Ti2CO [C2/m, No. 12] was studied in r2SCAN, where its formation energy equals -1.94 eV per atom. Measurements on NdBO3 (P-1) find a volume of 12.10 Å³/atom (293 K, diffraction). Within r2SCAN, neodymium borate (NdBO3) [R-3c, No. 167] is found to have a volume of 13.3 Å³ per atom. Within r2SCAN, YbMgS2 [R-3m] is found to have a net magnetic moment of 0.00 μB per atom. NdLiS2 [Pm, No. 6] (gap: HSE06, wavelength: 589, thickness: 500) was studied in PBE (remark: 4f levels left out), where its calculated Kane energy of the transition across the least direct gap equals 0.01 eV.